First-principles data

With PBEsol, we obtain for O at the N position (next to 1 In, 4 Sc and 1 Y) in YSc₂InN₄ (space group I4/mmm) (1 in every 16 substituted) a calculated largest eigenvalue gap in the neighborhood of the Fermi level of 0.600 eV and a calculated energy separation between the highest filled and lowest empty states of 0.000 eV.

Calculations on Hf3TiSi2C6 (space group P31m) with LDA yield a calculated largest eigenvalue gap in the neighborhood of the Fermi level of 0.500 eV and a calculated energy separation between the highest filled and lowest empty states of 0.500 eV.

With PBE, we obtain for In₂GaAlO₆ (space group P6̄m2) a calculated largest eigenvalue gap in the neighborhood of the Fermi level of 1.927 eV and a calculated energy separation between the highest filled and lowest empty states of 1.927 eV.

Calculations on KO₃Br (space group R3m) with r2SCAN+D3(BJ) yield a calculated largest eigenvalue gap in the neighborhood of the Fermi level of 4.058 eV and a calculated energy separation between the highest filled and lowest empty states of 4.058 eV.

Calculations on HfZrGe₂O₈ (space group C2) with PW91 yield a calculated largest eigenvalue gap in the neighborhood of the Fermi level of 4.002 eV and a calculated energy separation between the highest filled and lowest empty states of 4.002 eV.

With MS2, we obtain for chalcopyrite magnesium silicon nitride (space group I4̄2d) a calculated largest eigenvalue gap in the neighborhood of the Fermi level of 3.785 eV and a calculated energy separation between the highest filled and lowest empty states of 3.785 eV. Experiment gives MgSiN2 (wurtzite-type superstructure, orthorhombic, Pna21) a band gap of 5.6 eV (powder, X-ray absorption and emission spectroscopy).

With mBJ, we obtain for AlTaO4 (space group Cmmm) a calculated largest eigenvalue gap in the neighborhood of the Fermi level of 3.277 eV and a calculated energy separation between the highest filled and lowest empty states of 3.277 eV.

With HSE06@PBE, we obtain for InGaSe₂ (space group R3m) a calculated largest eigenvalue gap in the neighborhood of the Fermi level of 1.105 eV and a calculated energy separation between the highest filled and lowest empty states of 1.105 eV.

Calculations on N substituting for O (next to 3 Mg and 1 Zn) in MgZn2O3 (space group P3m1) (8.33% N) with HSE03 yield a calculated largest eigenvalue gap in the neighborhood of the Fermi level of 1.730 eV, a calculated energy separation between the highest filled and lowest empty states of 0.000 eV, a total spin magnetic moment of the cell of 1 Bohr magnetons and a largest on-site spin moment of 0.566 Bohr magnetons. Measurements on MgZn2O3 (alloy, P63mc) find a band gap of 3.99 eV (film, optical transmission).

Calculations on potassium magnesium hydride (KMgH₃) (space group Pm3̄m) with PBE+D3 yield a calculated largest eigenvalue gap in the neighborhood of the Fermi level of 2.410 eV and a calculated energy separation between the highest filled and lowest empty states of 2.410 eV.

With r2SCAN+D4, we obtain for a neutral vacant N site (site 3 of 6) in In₂AlN₃ (space group Cm) (cell size N_atoms = 24) a calculated largest eigenvalue gap in the neighborhood of the Fermi level of 1.371 eV and a calculated energy separation between the highest filled and lowest empty states of 0.000 eV.

With PBE, we obtain for Al at the Sn position (site 2 of 3) in Sn₃GeO₈ (space group Pmmm) (1 in every 6 substituted) a calculated largest eigenvalue gap in the neighborhood of the Fermi level of 0.996 eV and a calculated energy separation between the highest filled and lowest empty states of 0.000 eV.

With HSE06, we obtain for GeSi₁₅ (space group P3m1) a calculated largest eigenvalue gap in the neighborhood of the Fermi level of 0.944 eV and a calculated energy separation between the highest filled and lowest empty states of 0.944 eV.

With PBEsol, we obtain for CdBe₃SSe₃ (space group R3m) a calculated largest eigenvalue gap in the neighborhood of the Fermi level of 2.522 eV and a calculated energy separation between the highest filled and lowest empty states of 2.522 eV.

With rev-vdW-DF2, we obtain for HfZrSe₄ (space group P3̄m1) ((0001) biaxial strain, ε_∥ = +1.5%) a calculated largest eigenvalue gap in the neighborhood of the Fermi level of 0.256 eV and a calculated energy separation between the highest filled and lowest empty states of 0.256 eV.

With PBE0@PBE, we obtain for a neutral Ge vacancy in HfGeO4 (space group Cmmm) (24-atom cell) a calculated largest eigenvalue gap in the neighborhood of the Fermi level of 2.921 eV, a calculated energy separation between the highest filled and lowest empty states of 1.939 eV, a total spin magnetic moment of the cell of 3.996 Bohr magnetons and a largest on-site spin moment of 0.604 Bohr magnetons.